formula	symmetry	system	functional	result	observed
BaS3	Aea2	-	DFT (PBEsol)	atomic volume 27.1 Å³/atom	BaS3 (P21212): volume = 24.16 Å³/atom (diffraction)
PtPd2Al	I4/mcm	-	hybrid DFT (HSE06)	theoretical bandgap 0.00 eV	-
Ca2Zn3Se3TeS	Cm, No. 8	-	DFT (r2SCAN)	directionally averaged hole effective mass (harmonic mean) 0.458 m0	-
ordered Mg0.25Cd0.75O	P-43m, No. 215	+0.75% uniaxial strain parallel to [110]	DFT (PBEsol)	minimum optical phonon frequency ω_min at the Γ point (imaginary modes negative) 75.59 cm⁻¹	-
ordered Ga0.5Al0.5As0.25Sb0.75	P3m1, No. 156	-	DFT (r2SCAN)	atomic volume 27.7 Å³/atom	-
Hf4Au4InGa3	P-43m	at 1 GPa	hybrid DFT (HSE06)	theoretical lowest direct band-gap energy E_dir 0.753 eV	-
ordered MgS0.5Se0.5	P-4m2, No. 115	-2.4% uniaxial strain parallel to [001]	DFT (r2SCAN)	strain energy 1.237 meV/atom; uniaxial normal stress (compression negative) -0.636 GPa	-
Zr3SSe5	P3m1	at 4 GPa	r²SCAN+D3(BJ)	ΔV/V -8.661 %	-